- NiFe$_5$ [No. 10]: BEEF-vdW (remark: doubtful: it includes the strain energy of another functional's geometry) E$_{form}$ 0.07 eV per atom
- pyroxene-type BiGaO$_3$, +2.4% uniaxial strain along [001]: DD-r²SCANH calculated E$_g$^dir 3.842 eV
- KAuSe [No. 62]: r²SCAN electron effective mass 0.45 m_0
- CsBa$_2$O$_6$At [No. 148], on the lattice of RbBa2O6At: r²SCAN ⟨d$_{NN}$⟩ 2.186 Å, Cs-site bond length averaged over the 6 nearest neighbours 2.778 Å
- tetragonal CsZn4BiAs2 [P4/mmm], +1% uniaxial strain along [001]: HSE (remark: doubtful) calculated E$_g$^dir 0.204 eV
- Ti$_3$Mo$_2$Rh [No. 123]: SG4 (remark: doubtful: it includes the strain energy of another functional's geometry) E$_{form}$ -0.35 eV per atom
- ordered Sc$_{0.8}$In$_{0.2}$N [No. 71]: PET-OMAD-S (machine-learned potential) (remark: without LO-TO splitting) highest-frequency Γ mode without LO–TO splitting 625 cm⁻¹
- Ca$_4$AsSbO [No. 107]: GGA-PBEsol hole conductivity effective mass (directional harmonic mean) 0.291 m_0, Hill-averaged shear modulus G$_H$ 36.98 GPa, aggregate Young's modulus Y (VRH) 90.19 GPa, stiffness matrix element C11 116.2 GPa, stiffness matrix element C12 28.32 GPa
- NbN [No. 109], +1.2% biaxial strain in the (001) plane: GGA-PBEsol (remark: doubtful) static relative permittivity 29.1
- wurtzite CdO [No. 186], started as Cmc21: r²SCAN energy relative to wurtzite 0.000 meV per atom
- CaCd$_2$C$_3$N$_6$ [No. 12]: PET-OMAD-S (machine-learned potential) aggregate shear-wave velocity V$_S$ 2.232 km s⁻¹, elastic-constant Debye temperature T$_D$ 316.3 K
- Ba2ScO3F [P4/nmm], -2.4% uniaxial strain along [001]: HSE (remark: without LO-TO splitting) highest-frequency Γ mode without LO–TO splitting 620 cm⁻¹
- wurtzite BeS: SevenNet-l3i5 (machine-learned potential) atomic volume 14.6 Å³ per atom
- SrCaBi4O8 [Cm], -1.2% biaxial strain in the (100) plane: r²SCAN+D3(BJ) strain-induced change in total energy 1.461 meV per atom, direction-averaged in-plane stress σ$_{ip}$ (positive for tension) -1.135 GPa
- ordered Ta$_{0.5}$Nb$_{0.5}$AsP [No. 8]: PBEsol+DMFT calculated band-gap energy 0.00 eV
- BeCd2ZnSe4 [R3m]: GGA-PBEsol electron effective mass 0.10 m_0
- TiVCN [No. 99]: GGA-PBEsol stiffness matrix element C33 632.1 GPa, stiffness matrix element C44 177.4 GPa, Poisson's ratio from the Hill-averaged bulk and shear moduli 0.227, longitudinal sound velocity v$_l$ (polycrystalline) 10.03 km s⁻¹, aggregate shear-wave velocity V$_S$ 5.961 km s⁻¹, elastic-constant Debye temperature T$_D$ 942.0 K
- InP [No. 87], at 1 GPa: GGA-PBEsol atomic volume 20.8 Å³ per atom; vs experiment: InP (F-43m) at ambient pressure: volume = 25.03 Å³/atom (diffraction)
- ordered In$_{0.4}$Ga$_{0.6}$P$_{0.4}$As$_{0.6}$ [No. 44]: GGA-PBEsol E$_{form}$ -0.26 eV per atom
- Ca$_2$MgPd$_2$ [No. 71]: HSE (remark: without LO-TO splitting) highest-frequency Γ mode without LO–TO splitting 272 cm⁻¹
- Mg$_3$Zn$_2$In [No. 123]: MACE-MPA-0 (machine-learned potential) E$_{form}$ -0.08 eV per atom
- SrTlAlTeSe3 [Aem2]: PET-OMAD-S (machine-learned potential) bulk modulus K 27 GPa
- KAuI$_2$ [No. 194]: MS0 electron effective mass 0.54 m_0
- ordered Hg$_{0.5}$Zn$_{0.5}$S [No. 160]: r²SCAN (remark: without LO-TO splitting) highest-frequency Γ mode without LO–TO splitting 326 cm⁻¹
- TaO [No. 166]: HSE (remark: without LO-TO splitting) highest-frequency Γ mode without LO–TO splitting 367 cm⁻¹
- Y$_2$CuZn [No. 123]: GGA-PBEsol (remark: without LO-TO splitting) highest-frequency Γ mode without LO–TO splitting 157 cm⁻¹
- IrRu$_7$ [No. 225], on the lattice of IrPt7: MS0 electronic density of states near the Fermi level (within about 0.2 eV) 1.100 states/eV per atom
- LiFeF6 [R-3], +5.4% shear strain between [0001] and [11-20]: r²SCAN calculated band-gap energy 2.29 eV
- Zr$_3$Ti$_3$SiAs$_2$ [No. 189]: PBEsol+DMFT calculated band-gap energy 0.00 eV
- Sr$_2$Ta$_2$O$_7$ [No. 12]: HSE03+SOC atomic volume 17.8 Å³ per atom; vs experiment: Sr2Ta2O7 (Cmc21): volume = 13.84 Å³/atom (diffraction)
- SrZnWO$_5$ [No. 15]: HISS calculated band-gap energy 4.84 eV
- ZrTiNbPd [No. 35]: GGA-PBEsol atomic volume 17.3 Å³ per atom